DFT results

Crystal & Space group & Case & Functional & Remark & Result & experiment \\
\hline
CNTiZr & R3m & - & v2-sregTM & - & electronic DOS in a window of about ±0.2 eV centered on the Fermi energy 0.305 states/eV per atom; average v$_F$ 6.539 10⁵ m/s & - \\
HO$_2$PbV & P4/mmm & - & rSCAN & - & net magnetic moment μ 0.00 μB per atom & - \\
CaGe$_3$Mn$_3$O$_{12}$Si & R$\bar{3}$ & - & PBEsol & not the ground state & arithmetic mean of the Voigt and Reuss shear moduli 116.4 GPa; Hill-averaged Young's modulus 293.5 GPa; C$_{11}$ 363.8 GPa; C$_{12}$ 128.3 GPa; C$_{13}$ 122.2 GPa; C$_{33}$ 370.6 GPa & - \\
TaPt3Se8 & C2/m & at 4 GPa & r²SCAN+D3(BJ) & - & distance from Se to its farthest first-shell neighbor 2.588 angstrom; ΔV/V -8.807 % & - \\
C$_8$H$_9$ClN$_2$O$_3$ & P$\bar{1}$ & - & HSE06+D3 & - & calculated band gap 4.35 eV & - \\
C$_{23}$H$_{12}$F$_3$NO$_6$Te$_4$ & P$\bar{1}$ & - & MS-B86bl & - & calculated band gap 0.93 eV & - \\
LaO$_3$Sc & P2/c & on the lattice of LaLuO3 & HSE06 & - & calculated smallest direct gap 5.042 eV & unstrained LaO3Sc (Pnma): band gap = 6.0 eV (onset of optical conductivity) \\
cubic TiS2 & Fd-3m & - & PBEsol & - & formation energy from the elements -1.47 eV per atom & TiS2 (P-3m1): formation enthalpy = -407 kJ/mol (powder, thermochemical tables of Kubaschewski et al.) \\
Ag2CdZn3Ga2S8 & P1 & at 6 GPa & revPBE0 & - & calculated band gap 3.72 eV & - \\
Al$_2$BaHfO$_6$ & P4/mmm & - & SevenNet-0 (machine-learned potential) & without LO-TO splitting & highest optical phonon frequency at Γ 945 1/cm & - \\
Ge$_2$SSe$_5$Sn & Cm & +2.4% biaxial strain in the (001) plane, other dimensions held & HSE06+D3 & - & calculated smallest direct gap 1.291 eV; strain energy 14.02 meV atom⁻¹; average in-plane stress (tensile positive) 3.496 GPa & - \\
Al$_4$As$_3$InN$_2$ & R3m & - & SevenNet-0 (machine-learned potential) & - & arithmetic mean of the Voigt and Reuss shear moduli 25.40 GPa; Hill-averaged Young's modulus 68.45 GPa; C$_{11}$ 101.8 GPa; C$_{12}$ 58.37 GPa; C$_{13}$ 53.98 GPa; C$_{33}$ 142.8 GPa & - \\
CuFePdPt & F$\bar{4}$3m & - & r2SCAN & - & net magnetic moment μ 0.98 μB per atom & - \\
Sr2Rh2GeSi & P4mm & -1% biaxial strain in the (001) plane & r2SCAN & - & cell parameter a 4.068 angstrom; lattice constant c 9.052 angstrom; density ρ 5.342 g/cc; average nearest-neighbor distance 2.665 angstrom; min. Rh–1NN distance 2.356 angstrom; distance from Rh to its farthest first-shell neighbor 2.455 angstrom & - \\
kaliochalcite (Cu$_2$H$_3$KO$_{10}$S$_2$) & - & - & r2SCAN & doubtful & effective mass of electrons 8.65 m_e & - \\
Sr2Cu2Al & R-3m & - & PBEsol & doubtful: the cell is unstable against strain in DFT & C$_{11}$ 87.01 GPa; C$_{12}$ 25.68 GPa; C$_{13}$ 2.32 GPa; C$_{33}$ 42.85 GPa; C$_{44}$ -15.45 GPa & - \\